| Crystal | Space group | System | Functional | Remark | Result | lab value |
|---|---|---|---|---|---|---|
| Rb2Te3 | Pnma | - | r2SCAN+rVV10 | - | cell volume per atom 40 Å³/atom | volume = 40.83 Å³/atom (diffraction) |
| SbICl8 | Cm | - | optB86b-vdW | - | calculated band gap 1.5 eV | - |
| calcite-type CdCO3 | - | - | PBE0 | - | formation energy -1.4 eV atom⁻¹ | formation enthalpy = -750.6 kJ/mol |
| Cu3Mn3As2P | P-62m | - | r2SCAN | - | E_hull (compound itself excluded from the hull) 51 meV atom⁻¹; N(E_F) 0.15 per eV per atom | - |
| Ga2MgS4 | I-4 | - | r2SCAN+rVV10 | - | electron band mass 0.31 mₑ | - |
| Ag2BaTe2 | P-3m1 | - | r2SCAN+rVV10 | - | formation energy -0.9 eV atom⁻¹ | - |
| CsBi2F7 | Cc | no spin | r2SCAN | - | density 6.30 g/cm³; cohesive energy 3.79 eV atom⁻¹ | - |
| SrHfO3 | Pnma | - | PBE | - | density 7.48 g/cm³; E_hull (compound itself excluded from the hull) -45 meV atom⁻¹; cohesive energy 6.81 eV atom⁻¹ | density = 7.6 g/cm³ (orthorhombic perovskite) |
| CsSbS2 | C2/c | - | PBE | - | formation energy -0.8 eV atom⁻¹ | - |
| NbCsCl6 | P6_322 | - | PBE | - | density 1.91 g/cm³; cohesive energy 3.58 eV atom⁻¹ | - |
| SrI2 | Pnma | - | r2SCAN | - | density 4.31 g/cm³; cohesive energy 3.39 eV atom⁻¹ | SrI2 (Pbca): density = 4.54 g/cm³ (288 to 298 K), cohesive energy = 224.2 kcal/mol, or 3.241 eV per atom |
| Nb4Co7Ga4 | I-42m | - | r2SCAN | - | density 8.76 g/cm³; E_hull (compound itself excluded from the hull) 48 meV atom⁻¹; cohesive energy 4.98 eV atom⁻¹; N(E_F) 0.56 per eV per atom | - |
| Mo2Cs3F9 | R3m | - | r2SCAN+U | - | cell volume per atom 20 Å³/atom | - |
| MnCdI4 | I-4 | - | r2SCAN+rVV10 | - | density 4.73 g/cm³; E_hull (compound itself excluded from the hull) 44 meV atom⁻¹; cohesive energy 2.48 eV atom⁻¹ | - |
| FeTlO2 | I-4 | - | r2SCAN+U | - | formation energy -1.3 eV atom⁻¹ | - |
| Na2GeSe3 | Cmc2_1 | - | r2SCAN+rVV10 | - | magnetization M 0.0 Bohr magnetons per atom | - |
| LaIBr | P6_3mc | - | r2SCAN+rVV10 | - | magnetization M 0.0 Bohr magnetons per atom | - |
| Pt4TmK | F-43m | - | r2SCAN | - | cell volume per atom 19 Å³/atom | - |
| KVF6 | R-3m | - | PBE+U | - | cell volume per atom 16 Å³/atom | - |
| TaSiSe | P4/nmm | - | r2SCAN | - | cell volume per atom 19 Å³/atom | - |
| MoSCl | F-43m | - | r2SCAN+rVV10 | - | formation energy -1.1 eV atom⁻¹ | - |
| Mn3Li3Rb2O8 | F222 | - | r2SCAN+U | the magnetic order is undecided | magnetization M 0.1 Bohr magnetons per atom | - |
| LaAs5 | P2_1/m | - | r2SCAN | - | formation energy -0.6 eV atom⁻¹ | - |
| Be2LaB2 | I4/mmm | - | r2SCAN | - | formation energy -0.1 eV atom⁻¹ | - |
| Ta3As2Te2 | R-3m | pair: As Te | PET-MAD, in a cluster expansion on structures that the potential relaxed and DFT didn't | - | fraction of antisite defects at 1000 K (ML potential cluster expansion) 0.0 %; ordering energy from an MLIP-based cluster expansion 245 meV atom⁻¹ | - |
| Li4BrCl3 | R-3 | - | PBE | - | cell volume per atom 21 Å³/atom | - |
| La4Ni4O11 | C2/c | - | r2SCAN+U | - | site magnetic moment (max.) 1.49 μB; net magnetization 0.20 T; magnitude of the spin polarization at the Fermi level 100 %; energy gain of the FM state over the most stable alternative spin configuration 50 meV per magnetic atom | - |
| VAgTl2Cl6 | C2/m | - | r2SCAN+U | - | cell volume per atom 28 Å³/atom | - |
| BeNi2Mn | P4/mmm | - | r2SCAN | - | formation energy -0.4 eV atom⁻¹ | - |
| Ir3MnC | Pm-3m | - | r2SCAN | - | site magnetic moment (max.) 4.32 μB; net magnetization 0.00 T; magnitude of the spin polarization at the Fermi level 0.0 %; energy gain of the FM state over the most stable alternative spin configuration -26.5 meV per magnetic atom | - |
| Rh4Fe3Mn | Im-3m | - | r2SCAN | - | formation energy -0.3 eV atom⁻¹ | - |
| TiZr2NaF11 | C2/m | - | r2SCAN | - | site magnetic moment (max.) 1.32 μB | - |